PET-MAD-S 1.6 (machine-learned potential) predicts that Cu6 Ge5 In2 Sn3 Sr4 (space group Fmm2) (remark: without LO-TO splitting) has a highest zone-center phonon frequency of 227 cm-1. SevenNet-l3i5 (machine-learned potential) gives Y6AsS4 (space group Cmcm) (remark: without LO-TO splitting) a highest zone-center phonon frequency of 311 cm-1. rVV10 predicts that MgCu₅Sn intermetallic (space group P4/mmm) (remark: without LO-TO splitting) has a highest zone-center phonon frequency of 310 cm-1. PET-OMAD-S (machine-learned potential) gives C4 Si3 Sn3 (space group Imm2) (remark: without LO-TO splitting) a highest zone-center phonon frequency of 875 cm-1. rVV10 predicts that F1 I1 Te1 Zr1 (space group R3m) (remark: without LO-TO splitting) has a highest zone-center phonon frequency of 299 cm-1. PET-OMat-S (machine-learned potential) gives CrV₂WN₄ (chromium vanadium tungsten nitride) (space group P6̄m2) (remark: without LO-TO splitting) a highest zone-center phonon frequency of 657 cm-1. HSE06 hybrid DFT gives USi3 (space group Pm-3m) (+1.5% biaxial strain in the (001) plane) (remark: doubtful: the cells may be in different spin or electronic states, so their differences needn't come from the stated change; without LO-TO splitting) a highest zone-center phonon frequency of 323 cm-1. WC predicts that RbCdBiBr₆ (rubidium cadmium bismuth bromide) (space group P312) (remark: doubtful: it relaxed to a cell whose proportions differ from the given one's by over 8%; without LO-TO splitting) has a highest zone-center phonon frequency of 171 cm-1. SevenNet-l3i5 (machine-learned potential) predicts that Cd₄SnTe₅ (cadmium tin telluride) (space group R3̄m) (remark: without LO-TO splitting) has a highest zone-center phonon frequency of 117 cm-1. PET-MAD-S 1.6+D3(BJ) (machine-learned potential) gives Br1 N3 O3 Os1 (space group P6₃mc) (remark: without LO-TO splitting) a highest zone-center phonon frequency of 1880 cm-1. PET-OMat-S (machine-learned potential) predicts that TiAlBr₆ (titanium aluminum bromide) (space group R3̄) (remark: without LO-TO splitting) has a highest zone-center phonon frequency of 272 cm-1. SevenNet-l3i5 (machine-learned potential) gives Ta₂TiMo₉ intermetallic (space group Immm) (remark: without LO-TO splitting) a highest zone-center phonon frequency of 220 cm-1. EAM (force field) gives AgCu₅ intermetallic (space group P6̄2m) (remark: without LO-TO splitting) a highest zone-center phonon frequency of 235 cm-1. DFT (PBEsol) predicts that In₂SnC (indium tin carbide) (space group P6₃/mmc) (remark: without LO-TO splitting) has a highest zone-center phonon frequency of 383 cm-1. DFT (PBEsol) predicts that N1 O2 Pb1 Ta1 (space group P4mm) (remark: without LO-TO splitting) has a highest zone-center phonon frequency of 692 cm-1. MACE-MPA-0 (machine-learned potential) gives CoPd3Sn4 (space group P-3m1) (remark: without LO-TO splitting) a highest zone-center phonon frequency of 197 cm-1. DFT (PBEsol) gives InSiO3 (space group P-31m) (remark: without LO-TO splitting) a highest zone-center phonon frequency of 849 cm-1. HSE06 hybrid DFT gives Hf1 O4 Si1 (space group F4̄3m) (remark: without LO-TO splitting) a highest zone-center phonon frequency of 1091 cm-1. When Hf1 O4 Si1 (I41/amd) is measured, the highest zone-centre phonon is 1022 cm⁻¹ (powder, Raman spectroscopy). PET-OMat-S (machine-learned potential) gives TaCo₆Ag₅ intermetallic (space group Cmmm) (remark: without LO-TO splitting) a highest zone-center phonon frequency of 221 cm-1. PET-OMat-S (machine-learned potential) gives Cl1 Cs2 I3 Mg1 (space group Immm) (remark: without LO-TO splitting) a highest zone-center phonon frequency of 173 cm-1. PET-OMAD-S (machine-learned potential) predicts that Hf₂TiPd₄Bi₄ intermetallic (space group Pm) (remark: without LO-TO splitting) has a highest zone-center phonon frequency of 207 cm-1. PET-MAD-S 1.6 (machine-learned potential) gives BaMgNH (space group P63mc) (remark: without LO-TO splitting) a highest zone-center phonon frequency of 1431 cm-1. PET-MAD-S 1.6 (machine-learned potential) gives Mg2Si (space group Fm-3m) (+2.4% uniaxial strain along [111], other dimensions held) (remark: without LO-TO splitting) a highest zone-center phonon frequency of 279 cm-1. In experiments on unstrained Mg2Si (Fm-3m), the highest zone-centre phonon is 266.9 cm⁻¹ (300 K, infrared-active TO mode). MACE-MPA-0 (machine-learned potential) predicts that RbK₅As₂ (rubidium potassium arsenide) (space group P3m1) (remark: without LO-TO splitting) has a highest zone-center phonon frequency of 136 cm-1. MACE-MPA-0 (machine-learned potential) gives Ti2Cr2C3N (space group R-3m) (remark: without LO-TO splitting) a highest zone-center phonon frequency of 649 cm-1. HSE06+D3(BJ) gives C3H6Cl6Si3 (space group P-1) (at 1 GPa) (remark: doubtful: the cell isn't fully relaxed; without LO-TO splitting) a highest zone-center phonon frequency of 3149 cm-1. r2SCAN+D3(BJ) predicts that C₄H₆I₂N₂Zn (space group Cmcm) (2 GPa) (remark: without LO-TO splitting) has a highest zone-center phonon frequency of 3181 cm-1. EAM (force field) gives Co₃Cu intermetallic (space group P6₃/mmc) (remark: without LO-TO splitting) a highest zone-center phonon frequency of 310 cm-1. PET-OMAD-S (machine-learned potential) predicts that Ta₆PdAu intermetallic (space group P4/mmm) (remark: without LO-TO splitting) has a highest zone-center phonon frequency of 183 cm-1. PET-OMat-S (machine-learned potential) predicts that As3 P1 Sn2 Zn2 (space group C2) (remark: without LO-TO splitting) has a highest zone-center phonon frequency of 305 cm-1. rVV10 predicts that LaAgAuGa₂ intermetallic (space group P4/nmm) (remark: without LO-TO splitting) has a highest zone-center phonon frequency of 204 cm-1. r2SCAN meta-GGA predicts that Ge1 Si1 Y1 (space group Cmcm) (remark: without LO-TO splitting) has a highest zone-center phonon frequency of 443 cm-1.